AgCuO2 (I41/a) (temperature: 300) was studied in r2SCAN+U, where its r²SCAN+U Boltzmann transport lattice thermal conductivity κ_lat along [001] at 300 K equals 4.56 W/(m·K).

Within r2SCAN+U, Ra2CaWO6 (Fm-3m) (temperature: 300) is found to have a r²SCAN+U Boltzmann transport lattice thermal conductivity κ_lat along [001] at 300 K of 3.78 W/(m·K).

Within r2SCAN+U, Mg2Ni3O8 (R-3m) (temperature: 300) is found to have a r²SCAN+U Boltzmann transport lattice thermal conductivity κ_lat along [001] at 300 K of 12.18 W/(m·K) and an increase in κL for isotopically pure versus natural material at 300 K in r2SCAN+U of 3.9 %.

Within r2SCAN+U, Cu2Pd2O3 (I41/amd) (temperature: 300) is found to have a r²SCAN+U Boltzmann transport lattice thermal conductivity κ_lat along [001] at 300 K of 14.24 W/(m·K).

Within r2SCAN+U, V2WO8 (P21/c) (temperature: 300) is found to have a r²SCAN+U Boltzmann transport lattice thermal conductivity κ_lat along [001] at 300 K of 1.70 W/(m·K).

Within r2SCAN+U, beta′-MoO3 (P21/c) (temperature: 300) is found to have a r²SCAN+U Boltzmann transport lattice thermal conductivity κ_lat along [001] at 300 K of 3.09 W/(m·K).

BaCu2O4 (P4/mnc) (temperature: 300) was studied in r2SCAN+U, where its r²SCAN+U Boltzmann transport lattice thermal conductivity κ_lat along [001] at 300 K equals 27.41 W/(m·K).

Cu3HfTa3O11 (Cc) (temperature: 300) was studied in r2SCAN+U, where its r²SCAN+U Boltzmann transport lattice thermal conductivity κ_lat along [001] at 300 K equals 1.63 W/(m·K).

Within r2SCAN+U, Zn2Ni3O8 (P4332) (temperature: 300) is found to have a r²SCAN+U Boltzmann transport lattice thermal conductivity κ_lat along [001] at 300 K of 10.02 W/(m·K) and an increase in κL for isotopically pure versus natural material at 300 K in r2SCAN+U of 1.2 %.

In experiments on NaCoO2 (R-3m), the thermal conductivity is 37 W/(m K) (in the basal plane, 300 K). alpha-NaCoO2 (temperature: 300, grain: 20) was studied in r2SCAN+U, where its r²SCAN+U Boltzmann transport lattice thermal conductivity κ_lat along [001] at 300 K equals 16.12 W/(m·K).

delafossite CuRhO2 (R-3m) (temperature: 300) was studied in r2SCAN+U, where its r²SCAN+U Boltzmann transport lattice thermal conductivity κ_lat along [001] at 300 K equals 68.00 W/(m·K).

Within r2SCAN+U, AgCu3O2 (R-3m) (temperature: 300) is found to have a r²SCAN+U Boltzmann transport lattice thermal conductivity κ_lat along [001] at 300 K of 3.26 W/(m·K).